Simulation summary

* O₉Ta₂Ti₂ [No. 12], temperature: 300: r²SCAN r2SCAN Boltzmann-transport lattice thermal conductivity κ_l along the best-conducting direction at 300 K 10.69 W/(m·K), directionally averaged lattice thermal conductivity κ_l at 300 K for a monoisotopic composition (Peierls–Boltzmann equation, r2SCAN) 6.67 W/(m·K), r2SCAN BTE 4ph share of heat-carrying phonon scattering at T = 300 K 9.4 %, Λ_50 at 300 K (phonon BTE, r2SCAN) 34.8 nm, κ_ph,a (300 K, r2SCAN BTE) 5.25 W/(m·K), κ_ph(300 K) parallel to b from the Peierls–Boltzmann equation at the r²SCAN level 10.69 W/(m·K)
* Tl3BiF6 [P21/c], wavelength: 193: HSE06 with independent particles HSE06 absorption coefficient at 193 nm 55.74 per μm, ion-clamped IPA dielectric constant computed on HSE06 bands 3.27, Abbe number from the HSE06 band structure 24.5
* orthorhombic GeS [Pnma]: an independent-particle absorption spectrum (r2SCAN+D4, shifted to HSE06's gap) calculated offset of the absorption edge above E_g 0.70 eV, Δn(589 nm) 0.171, 589 nm refractive index 3.66; vs expt.: refractive index 3.267 (at 589 nm)
* Cd3ZnS4 [I-42m]: r²SCAN conduction-band density of states effective mass 0.17 m_e, hole density-of-states effective mass 2.01 m_e, minimum interband spacing to the next-higher band over near-edge electron states 2.03 eV, lightest principal electron mass 0.17 m_e, m*_e along the heaviest axis 0.18 m_e, energy separation between the CBM and the opposite-spin conduction band edge 0.00 eV
* ZnBe2Te3 [P63mc]: r2SCAN, without spin-orbit coupling, averaged at 300 K avg. m_h* 0.67 m_e
* Na2Si2O5 [Pbcn]: HSE06 calculated band gap 6.32 eV
* YGeAsO6 [P312]: r²SCAN calculated density 5.45 g/cm3, energy relative to competing phases 43 meV atom⁻¹, cohesive energy (E_coh) 5.41 eV atom⁻¹
* ordered In₁.₅Al₀.₅O₃ [No. 148]: r²SCAN κ_ph,a (300 K, r2SCAN BTE) 13.62 W/(m·K), κ_ph(300 K) parallel to b from the Peierls–Boltzmann equation at the r²SCAN level 13.62 W/(m·K), κ_ph ∥ c (300 K, BTE, r2SCAN) 11.24 W/(m·K), Λ_50 at 300 K (phonon BTE, r2SCAN) 129.5 nm, directionally averaged lattice thermal conductivity κ_l at 300 K for a monoisotopic composition (Peierls–Boltzmann equation, r2SCAN) 12.83 W/(m·K), r2SCAN BTE 4ph share of heat-carrying phonon scattering at T = 300 K 2.7 %
* AlVO4 [P-1]: r2SCAN+U B_0 122 GPa
* (110)-oriented Si₆Ta₂W surface [No. 139]: r2SCAN+rVV10 E_surf 2.65 J/m2
* Be₂O₄Si [No. 31]: HSE06 calculated smallest valence-to-conduction band separation at the same k-point 8.12 eV; vs expt.: Be2O4Si (R-3): band gap 8.5 eV (single crystal, 300 K, estimate from VUV reflection and luminescence excitation spectra)
* MgCoIrS4 [Imma], (001) surface, no spin: r²SCAN E_surf 0.94 J/m2
* KPrSnTe3 [P3m1]: r2SCAN+rVV10 E_f -1.18 eV atom⁻¹
* Sr3SnS4 [I-43m]: HSE06 maximum phonon frequency ω_max at Γ (HSE06, no NAC) 260 cm-1, HSE06 integrated intensity of the strongest infrared band 2301 km/mol per formula unit, summed intensity of all IR-active modes per unit volume with the HSE06 hybrid functional 15.87 km/mol per Å³, fraction of the total IR intensity in the strongest line (HSE06) 66 %, HSE06 frequency of the most intense IR mode 183 cm-1
* Ba₃OSi [No. 176]: a learned potential, harmonic, on a structure that the potential relaxed and DFT didn't lowest Γ-point optical phonon frequency from a machine-learned potential (negative if imaginary) 57 cm-1, maximum phonon frequency at Γ from a machine-learned interatomic potential (no NAC) 382 cm-1, lowest phonon frequency at cell-doubling wavevectors from a machine-learning potential (negative if imaginary) 23 cm-1, largest imaginary phonon frequency from a machine-learning potential (given as negative, 0 if none) 0 cm-1, MLIP maximum phonon frequency 382 cm-1, mean phonon frequency ⟨ω⟩ (MLIP) 136 cm-1
* CdLa₆Y [No. 225]: GGA-PBEsol logarithmically averaged phonon energy ħω_log 7.2 meV, intrinsic London penetration depth 86 nm, superconducting coherence length in the clean limit 37 nm, Fermi-surface variation of the superconducting energy gap Δ 18 %, λ × mean-squared phonon energy 67 meV²